Computed values

Crystal  Space group  System  Functional  Result  experimental value
PbSb2O6-type SrSb2O6  P-31m  -  PET-OMAD-S (machine-learned potential)  G_VRH 44.80 GPa; E_VRH 115.7 GPa; single-crystal elastic constant C11 217.4 GPa; single-crystal elastic constant C12 103.1 GPa; single-crystal elastic constant C13 49.72 GPa; single-crystal elastic constant C33 94.44 GPa  -
In4SbP3  P-43m  -  PET-OMAD-S (machine-learned potential)  G_VRH 27.63 GPa; E_VRH 71.31 GPa; ω_max(Γ) of the simulation cell 296.6 cm^-1; E_mix (ref. InP and InSb, both F-43m) 36.98 meV/atom; ν_VRH 0.290; empirically estimated Vickers hardness 4.173 GPa  -
TaZrSi  Ima2, orthorhombic  -  MACE-MPA-0 (machine-learned potential)  G_VRH 87.53 GPa; E_VRH 222.3 GPa; ν_VRH 0.270; longitudinal wave speed c_L in a polycrystal 5.446 km s⁻¹; speed of sound (shear waves, polycrystal) 3.057 km s⁻¹; Θ_D (elastic) 388.3 K  -
rutile GeO2  P4_2/mnm, tetragonal  biaxially strained by +3% in the (001) plane  DFT (PBEsol)  G_VRH 118.2 GPa; E_VRH 287.4 GPa; single-crystal elastic constant C11 209.9 GPa; single-crystal elastic constant C12 91.90 GPa; single-crystal elastic constant C13 133.2 GPa  unstrained GeO2 (rutile structure, P42/mnm): shear modulus = 150.8 GPa (298 K, isotropic average), C11 = 337.2 GPa (298 K), C12 = 188.2 GPa (298 K), C13 = 187.4 GPa (298 K); unstrained GeO2 (tetragonal, P42/mnm): Young's modulus = 378 GPa (isotropic average)
rock-salt MgO  -  pressurized to 3 GPa  PET-OMAD-S (machine-learned potential)  G_VRH 132.7 GPa; E_VRH 317.4 GPa; single-crystal elastic constant C11 320.5 GPa; single-crystal elastic constant C12 100.3 GPa; single-crystal elastic constant C44 150.4 GPa; ν_VRH 0.196  MgO (Fm-3m) at ambient pressure: shear modulus = 132 GPa (ceramic, 298 K, extrapolated to zero porosity), C12 = 95.36 GPa; MgO (cubic, Fm-3m) at ambient pressure: C44 = 155 GPa (single crystal, 298 K); MgO (periclase, Fm-3m) at ambient pressure: Poisson's ratio = 0.182 (298 K, isotropic average from single crystal, ultrasonic interferometry); MgO (rock salt, Fm-3m) at ambient pressure: C11 = 297.1 GPa (single crystal, 293 K); MgO (rock-salt, Fm-3m) at ambient pressure: Young's modulus = 300 GPa
Ag2SiO3  Cmcm, orthorhombic  -  PET-OMAD-S (machine-learned potential)  G_VRH 27.70 GPa; E_VRH 73.57 GPa; ν_VRH 0.328; longitudinal wave speed c_L in a polycrystal 4.360 km s⁻¹; speed of sound (shear waves, polycrystal) 2.207 km s⁻¹; Θ_D (elastic) 304.2 K  -
layered RhLiO2  -  -  DFT (PBEsol)  G_VRH 50.90 GPa; E_VRH 135.1 GPa; single-crystal elastic constant C11 258.8 GPa; single-crystal elastic constant C12 121.6 GPa; single-crystal elastic constant C13 75.62 GPa  -
RbF  Fm-3m, cubic  in the CsF lattice  PET-OMAD-S (machine-learned potential)  G_VRH 9.00 GPa; E_VRH 22.12 GPa; single-crystal elastic constant C11 20.65 GPa; single-crystal elastic constant C12 10.02 GPa; single-crystal elastic constant C44 12.82 GPa; ν_VRH 0.228  unstrained RbF (Fm-3m): shear modulus = 12.7 GPa, C12 = 13.5 GPa; unstrained RbF (NaCl structure, Fm-3m): Young's modulus = 33.35 GPa (polycrystal, 298 K, Voigt-Reuss-Hill average of single-crystal constants, from single-crystal elastic constants), C44 = 9.25 GPa (single crystal, 298 K, adiabatic, ultrasonic), Poisson's ratio = 0.299 (polycrystal, 298 K, Voigt-Reuss-Hill average of single-crystal constants, from single-crystal elastic constants); unstrained RbF (NaCl type, Fm-3m): C11 = 55.09 GPa (single crystal, 300 K)
ordered AlAs0.5P0.5  P-4m2, tetragonal  -  DFT-LDA  G_VRH 44.27 GPa; E_VRH 112.7 GPa; ω_max(Γ) of the simulation cell 420.3 cm^-1; ν_VRH 0.273; longitudinal wave speed c_L in a polycrystal 6.722 km s⁻¹; speed of sound (shear waves, polycrystal) 3.758 km s⁻¹  -
GaBAs2  R3m, rhombohedral  biaxially strained by -2.25% in the (0001) plane  DFT (PBEsol)  G_VRH 60.86 GPa; E_VRH 153.0 GPa; single-crystal elastic constant C11 184.8 GPa; single-crystal elastic constant C12 56.80 GPa; single-crystal elastic constant C13 56.87 GPa; single-crystal elastic constant C33 238.5 GPa  -
Al2InN3  P3m1, trigonal  -  DFT (PBEsol)  G_VRH 84.97 GPa; E_VRH 219.2 GPa; single-crystal elastic constant C11 307.6 GPa; single-crystal elastic constant C12 107.9 GPa; single-crystal elastic constant C13 88.68 GPa  -
NaHF2  I4/mcm  -  DFT (PBEsol)  G_VRH 20.51 GPa; E_VRH 52.33 GPa; single-crystal elastic constant C11 79.42 GPa; single-crystal elastic constant C12 45.20 GPa; single-crystal elastic constant C13 11.02 GPa  -
ordered Sc0.5In0.5N  R-3m, rhombohedral  -  PET-OMat-S+D3(BJ) (machine-learned potential)  G_VRH 115.9 GPa; E_VRH 288.5 GPa; single-crystal elastic constant C11 364.0 GPa; single-crystal elastic constant C12 109.1 GPa; single-crystal elastic constant C13 97.95 GPa; single-crystal elastic constant C33 354.6 GPa  -
In2PN  P-4m2, tetragonal  -  PET-OMAD-S (machine-learned potential)  G_VRH 39.25 GPa; E_VRH 103.0 GPa; single-crystal elastic constant C11 170.2 GPa; single-crystal elastic constant C12 36.14 GPa; single-crystal elastic constant C13 70.47 GPa; single-crystal elastic constant C33 125.4 GPa  -
KF  Fm-3m  -  PET-OMAD-S (machine-learned potential)  G_VRH 17.92 GPa; E_VRH 45.15 GPa; single-crystal elastic constant C11 66.11 GPa; single-crystal elastic constant C12 13.95 GPa; single-crystal elastic constant C44 13.88 GPa; ν_VRH 0.260  shear modulus = 16.7 GPa (rock salt, 295 K, Hill average of single-crystal constants, ultrasonic pulse), Young's modulus = 41 GPa, C11 = 65.6 GPa (single crystal, 300 K), C12 = 15.2 GPa (cubic, single crystal, 295 K), C44 = 12.5 GPa (rocksalt), Poisson's ratio = 0.274 (298 K)
CsCl-type CaPd  Pm-3m, cubic  -  PET-OMAD-S (machine-learned potential)  G_VRH 18.71 GPa; E_VRH 50.82 GPa; single-crystal elastic constant C11 72.58 GPa; single-crystal elastic constant C12 53.20 GPa; single-crystal elastic constant C44 29.01 GPa; ν_VRH 0.358  -
Rh3Ag  Pm-3m, cubic  -  DFT (PBE)  G_VRH 81.38 GPa; E_VRH 214.6 GPa; ω_max(Γ) of the simulation cell 213.5 cm^-1; enthalpy of mixing ΔH_mix with respect to pure Fm-3m rhodium and Fm-3m silver 277.3 meV/atom; ν_VRH 0.318; longitudinal wave speed c_L in a polycrystal 5.144 km s⁻¹  -
calcite-type ScBO3  R-3c  -  PET-OMAD-S (machine-learned potential)  G_VRH 77.30 GPa; E_VRH 200.8 GPa; single-crystal elastic constant C11 328.5 GPa; single-crystal elastic constant C12 130.7 GPa; single-crystal elastic constant C13 110.2 GPa; single-crystal elastic constant C33 196.8 GPa  -
rock-salt LiCl  Fm-3m, cubic  -  DFT (PBEsol)  G_VRH 23.88 GPa; E_VRH 58.48 GPa; single-crystal elastic constant C11 64.08 GPa; single-crystal elastic constant C12 21.01 GPa; single-crystal elastic constant C44 25.59 GPa; ω_max(Γ) of the simulation cell 247.7 cm^-1  shear modulus = 20.04 GPa (rock salt, 300 K, Hill average of single-crystal constants, ultrasonic pulse), Young's modulus = 47.97 GPa (NaCl structure, polycrystal, 298 K, Voigt-Reuss-Hill average of single-crystal constants, from single-crystal elastic constants), C11 = 49.27 GPa (single crystal, 295 K), C12 = 22.8 GPa (rock-salt, single crystal, 298 K), C44 = 24.95 GPa (single crystal, 295 K)
bcc Ta  -  -  PET-OMAD-S (machine-learned potential)  G_VRH 25.75 GPa; E_VRH 73.69 GPa; single-crystal elastic constant C11 205.3 GPa; single-crystal elastic constant C12 163.4 GPa; single-crystal elastic constant C44 29.54 GPa; ω_max(Γ) of the simulation cell 167.1 cm^-1  shear modulus = 69.2 GPa (bcc), Young's modulus = 186 GPa (wire), C11 = 261 GPa (bcc), C12 = 154.5 GPa (bcc, 298 K), C44 = 83 GPa (single crystal)
ordered Ta0.5Nb0.5C  P-3m1, trigonal  -  PET-OMAD-S (machine-learned potential)  G_VRH 163.2 GPa; E_VRH 411.5 GPa; single-crystal elastic constant C11 468.7 GPa; single-crystal elastic constant C12 117.3 GPa; single-crystal elastic constant C13 213.4 GPa; single-crystal elastic constant C33 613.3 GPa  -
BeH2  P3_121, trigonal  -  PET-OMAD-S (machine-learned potential)  G_VRH 24.21 GPa; E_VRH 56.80 GPa; single-crystal elastic constant C11 48.39 GPa; single-crystal elastic constant C12 18.52 GPa; single-crystal elastic constant C13 11.78 GPa; single-crystal elastic constant C33 84.32 GPa  -
CdBa3O4  Pm-3m, cubic  -  DFT (PBEsol)  G_VRH 36.76 GPa; E_VRH 96.05 GPa; ω_max(Γ) of the simulation cell 251.7 cm^-1; ν_VRH 0.306; longitudinal wave speed c_L in a polycrystal 4.525 km s⁻¹; speed of sound (shear waves, polycrystal) 2.391 km s⁻¹  -
B2 TiRu  Pm-3m  at 9 GPa  PET-OMAD-S (machine-learned potential)  G_VRH 117.2 GPa; E_VRH 303.2 GPa; single-crystal elastic constant C11 453.2 GPa; single-crystal elastic constant C12 140.7 GPa; single-crystal elastic constant C44 96.52 GPa; ν_VRH 0.294  -
In2AlSb3  Imm2  -  PET-OMAD-S (machine-learned potential)  G_VRH 22.60 GPa; E_VRH 58.15 GPa; ν_VRH 0.287; empirically estimated Vickers hardness 3.412 GPa; longitudinal wave speed c_L in a polycrystal 3.782 km s⁻¹; speed of sound (shear waves, polycrystal) 2.068 km s⁻¹  -
Na4HI3  Pm-3m, cubic  -  DFT-LDA  G_VRH 11.11 GPa; E_VRH 28.28 GPa; ω_max(Γ) of the simulation cell 261.7 cm^-1; ν_VRH 0.273; longitudinal wave speed c_L in a polycrystal 3.216 km s⁻¹; speed of sound (shear waves, polycrystal) 1.798 km s⁻¹  -
rock-salt ScN  Fm-3m, cubic  -  DFT (PBE)  G_VRH 155.8 GPa; E_VRH 370.8 GPa; single-crystal elastic constant C11 387.5 GPa; single-crystal elastic constant C12 104.9 GPa; single-crystal elastic constant C44 166.4 GPa; ω_max(Γ) of the simulation cell 528.2 cm^-1  -
chalcopyrite AgGaSe2  I-42d  -  DFT (PBEsol)  G_VRH 18.55 GPa; E_VRH 50.50 GPa; single-crystal elastic constant C11 79.06 GPa; single-crystal elastic constant C12 53.81 GPa; single-crystal elastic constant C13 52.12 GPa  C11 = 80.1 GPa (inelastic neutron scattering), C12 = 51.6 GPa (inelastic neutron scattering), C13 = 52.6 GPa (inelastic neutron scattering)
rock-salt NaBr  -  -  DFT (PBEsol)  G_VRH 12.20 GPa; E_VRH 30.81 GPa; single-crystal elastic constant C11 45.96 GPa; single-crystal elastic constant C12 9.55 GPa; single-crystal elastic constant C44 9.28 GPa  shear modulus = 11.6 GPa, Young's modulus = 28 GPa (cubic, 293 K, polycrystal average from single-crystal data), C11 = 40.1 GPa (295 K), C12 = 10.13 GPa (NaCl type, single crystal, 298 K, adiabatic), C44 = 9.98 GPa (300 K)
ordered Zr0.5Hf0.5O2  I4_1/a, tetragonal  -  PET-OMAD-S (machine-learned potential)  G_VRH 76.68 GPa; E_VRH 201.7 GPa; single-crystal elastic constant C11 458.3 GPa; single-crystal elastic constant C12 120.3 GPa; single-crystal elastic constant C13 60.74 GPa; single-crystal elastic constant C33 292.6 GPa  -
zinc-blende CdS  F-43m, cubic  -  Stillinger-Weber (force field)  G_VRH 41.66 GPa; E_VRH 101.8 GPa; E − E_WZ 0.00 meV/atom; ν_VRH 0.222; longitudinal wave speed c_L in a polycrystal 4.913 km s⁻¹; speed of sound (shear waves, polycrystal) 2.937 km s⁻¹  CdS (P63mc): Young's modulus = 42 GPa; CdS (hexagonal, P63mc): shear modulus = 15 GPa (polycrystal, 293 K), Poisson's ratio = 0.38 (polycrystal, 293 K); CdS (hexagonal, point group 6mm, P63mc): longitudinal speed of sound = 4500 m/s (single crystal, extensional mode); CdS (wurtzite, P63mc): transverse speed of sound = 1.84 km/s
rock-salt BaTe  -  -  DFT (PBEsol)  G_VRH 17.79 GPa; E_VRH 45.06 GPa; single-crystal elastic constant C11 78.53 GPa; single-crystal elastic constant C12 8.98 GPa; single-crystal elastic constant C44 10.96 GPa; ω_max(Γ) of the simulation cell 103.1 cm^-1  -